First-principles data

- TiNbO4 (#65): PET-MAD-S 1.6 (machine-learned potential) atomic volume 11.1 Å3/atom
- calomel (mercurous chloride): LDA atomic volume 25.0 Å3/atom; vs experiment: volume 27.35 Å³/atom (diffraction)
- RuCu2 (Fm-3m): PBEsol atomic volume 14.9 Å3/atom
- ZnSn3O4 (#99): rev-vdW-DF2 atomic volume 17.7 Å3/atom
- KLaTi2O6 (#225): LDA atomic volume 11.4 Å3/atom
- C15 ZrMo2 (#227), +0.8% [110] uniaxial strain: r²SCAN atomic volume 18.3 Å3/atom; vs experiment: unstrained ZrMo2 (Fd-3m): volume 18.36 Å³/atom (diffraction)
- Mn3Co2Ni (P4/mmm): MEAM (force field) atomic volume 11.5 Å3/atom
- InGaAs2 (#156), (11-20) plane strained biaxially by +1.5%: PET-MAD-S 1.6 (machine-learned potential) atomic volume 26.2 Å3/atom
- Ti2TaNbRu4 (#123): PBEsol atomic volume 14.8 Å3/atom
- SiSe2 (I-42d): revPBE atomic volume 29.0 Å3/atom; vs experiment: SiSe2 (Ibam): volume 28.28 Å³/atom (diffraction)
- WZ aluminum arsenide, (0001) plane strained biaxially by +3%: LDA atomic volume 23.5 Å3/atom; vs experiment: unstrained AlAs (F-43m): volume 22.67 Å³/atom (diffraction)
- K2AgInCl6 (#225): PBEsol atomic volume 27.0 Å3/atom
- MgCdHF3 (#63), under 6 GPa pressure: PBEsol atomic volume 11.6 Å3/atom
- MgCdSTe (#156): r²SCAN atomic volume 29.1 Å3/atom
- MgZnSe2 (R3m), +1.5% uniaxial strain along [0001]: PBE atomic volume 25.4 Å3/atom
- Nb2WCrN4 (#38), (001) plane strained biaxially by +2%: PET-OMat-S (machine-learned potential) atomic volume 10.5 Å3/atom
- LuAlO3 (R32): PBE atomic volume 11.1 Å3/atom
- Pb4FeRuTa2O12 (#139), -1% [100] uniaxial strain: MACE-MPA-0 (machine-learned potential) atomic volume 13.3 Å3/atom
- SnSiO4 (#164): PBEsol atomic volume 22.6 Å3/atom
- CoCu2 (#139): PBEsol atomic volume 11.0 Å3/atom
- Ti3C2Ge MAX phase, (0001) plane strained biaxially by -1.6%: PET-OMAD-S (machine-learned potential) atomic volume 11.7 Å3/atom
- TiVSi2 (#71): vdW-DF-cx atomic volume 13.7 Å3/atom
- CoPt (#221): PBEsol atomic volume 13.1 Å3/atom; vs experiment: CoPt (P4/mmm): volume 13.34 Å³/atom (diffraction)
- Ga3AlP2As2 (#8), +1.5% [001] uniaxial strain: PBE atomic volume 22.4 Å3/atom